Calculated properties

At the r²SCAN level, LiMgAs [#129] shows a formation energy from the elements of -0.76 eV atom⁻¹.

At the r²SCAN level, a (103)-oriented surface of CaCu6As4 [#139] shows a specific surface energy of 0.61 J/m2.

At the PBEsol+DMFT at 600 K level, Sr2Fe2O5 [#69] shows a relative spectral weight of the magnetic ions at the poorer edge of that gap of 0.00 %.

According to r²SCAN, MgSnO3 [R3c] has a compression modulus of 175 GPa.

According to r²SCAN, BaMgF4 [#15] has a net magnetization of 0.00 μB per atom.

According to r²SCAN, Sc2O3 [R-3c] has an average volume per atom of 11.7 Å³/atom. As measured, Sc2O3 (Ia-3) has a volume of 11.89 Å³/atom (296 K, diffraction).

According to r²SCAN, the (102) surface of CaNi2As2 [I4/mmm] (no spin) has a work function Φ of 4.27 eV.

At the r²SCAN level, Mg8PdPt2 [#71] shows a theoretical density of 5.73 g cm⁻³, a decomposition energy (negative if stable) of 34 meV per atom, a cohesive energy (E_coh) of 3.21 eV atom⁻¹ and a DOS at EF of 0.30 per eV per atom.

At the r²SCAN level, KPF6 [#148] shows a calculated band gap of 8.61 eV.

According to AFQMC on cohesion (with the RPA's size correction), zincblende GaP has a cohesive energy from auxiliary-field quantum Monte Carlo of 3.76 eV atom⁻¹ and a proportion of the cohesion energy arising from correlation effects of 46 %. Experimentally, GaP (F-43m) has a cohesive energy of 3.7 eV per atom.

According to HSE, Y2Si2O7 [#227] has a calculated lowest direct bandgap of 6.85 eV, a theoretical density of 5.21 g cm⁻³ and a decomposition energy (negative if stable) of 170 meV per atom. In experiments on Y2Si2O7 (phase not stated), the density is 4.06 g/cm³.

At the r²SCAN level, PtAu2 [#164] shows a formation energy from the elements of 0.01 eV atom⁻¹.

At the r²SCAN level, TiNiP [#62] shows a net magnetization of 0.00 μB per atom.

At the r²SCANh level, colquiriite-type LiCaFeF6 shows a calculated band gap of 4.59 eV.

According to r²SCAN, O3-NaTiO2 has a modulus of rigidity of 84 GPa and a Young's modulus of elasticity of 209 GPa.

According to r²SCAN, CoNi6Al [#123] has a largest local moment of 2.10 μ_B, a magnetization of 0.72 T, a magnitude of the spin polarization at the Fermi level of 63 % and an energy of the lowest non-ferromagnetic order relative to the ferromagnetic state of 17 meV per magnetic atom.

At the r²SCAN level, TaMo2 [#139] shows an average volume per atom of 16.3 Å³/atom.

At the r²SCAN level, FeRh2Cd [P4/mmm] shows a net magnetization of 1.15 μB per atom.

According to r²SCAN+U, Ba3FeO5 [Pnma] has a compression modulus of 66 GPa.

At the HSE level, AgF [F-43m] shows a calculated lowest direct bandgap of 1.89 eV. In experiments on AgF (Fm-3m), the smallest direct gap is 4.63 eV (single crystal, direct transition at zone centre).

According to r²SCAN0, CuRhTe4 [#14] has a formation energy from the elements of -0.39 eV atom⁻¹.

At the r²SCAN+U level, Li4Ni3Mn3O12 [P-1] shows a formation energy from the elements of -1.76 eV atom⁻¹.

According to HSE, Cu2ZnSiSeS3 [#8] has a calculated band gap of 2.28 eV.

At the r²SCAN+rVV10 level, the (01-18) surface of Rb6Au2Se [R-3m] shows a work function Φ of 1.75 eV.